Computed values

Compound & Symmetry & System & Theory & Remark & ω$_{max}$(Γ) [cm⁻¹] & measured \\
\hline
SnGeSe$_{4}$ & - & isolated sheet, under an in-plane biaxial strain of +1.2% & PBEsol & without LO-TO splitting & 278 & - \\
In$_{3}$Al$_{2}$BN$_{6}$ & Cm & - & PET-OMAD-S (machine-learned potential) & without LO-TO splitting & 830 & - \\
antifluorite dimagnesium stannide & - & pressurized to 1 GPa & CHGNet 0.3.0 (machine-learned potential) & without LO-TO splitting & 185 & Mg2Sn (antifluorite, Fm-3m) at ambient pressure: highest zone-centre phonon = 221 cm⁻¹ (ceramic, 300 K, Raman spectroscopy) \\
rubidium calcium tribromide (RbCaBr$_{3}$) & Pm$\bar{3}$m & - & LDA & without LO-TO splitting & 243 & - \\